Computed values

With DFT-PBE, we obtain for SiGe in P3m1 an atomic volume of 21.9 Å^3/atom.
With PET-MAD-S 1.6 (machine-learned potential), we obtain for monoclinic InAl2GaAs3Sb in No. 8 (ordered, space group Cm, 46% unlike pairs) a relative energy vs. the Cm ordering with 54% heteroatomic pairs of 0.656 meV atom⁻¹.
With RPBE, we obtain for a 2D sheet of P (elemental phosphorus) a lowest optical phonon frequency at Γ (imaginary shown as negative) of 148.9 cm^-1.
With PET-OMAD-S (machine-learned potential), we obtain for C15 HfV2 an atomic volume of 15.7 Å^3/atom. Experimentally, it has a volume of 16.80 Å³/atom (diffraction).
Calculations on rhombohedral TaVC2 in No. 166 with TPSS (remark: doubtful: it includes the strain energy of another functional's geometry) yield a ΔE_f of -0.60 eV atom⁻¹.
With PET-OMAD-S (machine-learned potential), we obtain for orthorhombic ZrTaTi2Si4 in No. 65 (under uniaxial strain of -0.5% in the [100] direction) an atomic volume of 15.4 Å^3/atom.
Calculations on TaWTe4 in P-6m2 with rev-vdW-DF2 yield a ΔE_f of -0.15 eV atom⁻¹.
Calculations on tetragonal K2BrI in No. 123 with GW (G₀W₀@PBE) yield a calculated minimum direct band gap of 5.300 eV.
With PET-OMat-S (machine-learned potential), we obtain for trigonal ZrNb3Mo2C3 in No. 156 (remark: without LO-TO splitting) a top zone-centre optical mode of 625 cm^-1.
With r2SCAN0, we obtain for tetragonal Ga2AlAs3 in No. 115 ((110) plane strained biaxially by +4.5%) a calculated minimum direct band gap of 1.940 eV.
With DFT-PBEsol, we obtain for a sheet of Bi4Sb2Te9 (-0.5% biaxial strain in its plane) an electron affinity χ of 4.31 eV.
With DFT-r2SCAN, we obtain for hexagonal Ag2BiSn in No. 187 (remark: doubtful: it includes the strain energy of another functional's geometry) a ΔE_f of 0.22 eV atom⁻¹.
Calculations on trigonal HfTi2N3 in No. 164 with DFT-PBEsol yield an atomic volume of 10.0 Å^3/atom.
Calculations on tetragonal GaBP2 in No. 115 (under 20 GPa pressure) with DFT-PBE yield an atomic volume of 14.1 Å^3/atom.
Calculations on hexagonal TaWS2Se2 in No. 187 ((0001) plane strained biaxially by +3%) with r2SCAN+D3(BJ) yield an atomic volume of 21.0 Å^3/atom.
Calculations on rhombohedral Co2PdNi in No. 166 ((0001) plane strained biaxially by -2%) with DFT-PBEsol yield a cell parameter a of 2.503 Å, a cell length c of 50.02 Å, a crystallographic density D_x of 10.39 g cm⁻³, a mean NN distance of 2.452 Å, a minimum distance from Pd to its nearest neighbors of 2.503 Å and a maximum distance from Pd to its first-shell neighbors of 2.840 Å.